Experiment gives VSr2O4 (I4/mmm) a bulk modulus of 135 GPa (powder, Vinet fit). Calculations on layered perovskite VSr2O4 with r2SCAN yield a bulk modulus B_0 of 148 GPa.
With r2SCAN, we obtain for half-Heusler VRuSb [F-43m] a bulk modulus B_0 of 176 GPa.
With r2SCAN, we obtain for cubic Ga2Fe6B [Fm-3m] a bulk modulus B_0 of 152 GPa.
With r2SCAN, we obtain for tetragonal SrLiN [P4_2/mmc] a bulk modulus B_0 of 58 GPa.
Calculations on Ta3SiC [Cmcm] with r2SCAN yield a bulk modulus B_0 of 256 GPa.
Calculations on monoclinic CsSbO2 [C2/c] with r2SCAN yield a bulk modulus B_0 of 24 GPa.
Calculations on tetragonal AlPt4Fe3 [P4/mmm] with r2SCAN yield a bulk modulus B_0 of 214 GPa.
Calculations on rhombohedral Mn2Fe3WP6O24 [R3] with r²SCAN+U yield a bulk modulus B_0 of 139 GPa.
Calculations on cubic GaRhLi2 [F-43m] with r2SCAN yield a bulk modulus B_0 of 90 GPa.
With r2SCAN, we obtain for LiLa2SbO6 [P21/c] a bulk modulus B_0 of 98 GPa.
With r²SCAN+U, we obtain for Cu7V6O19 [P-1] a bulk modulus B_0 of 134 GPa.
Calculations on thortveitite-type Ca2As2O7 [C2/m] with r2SCAN yield a bulk modulus B_0 of 88 GPa.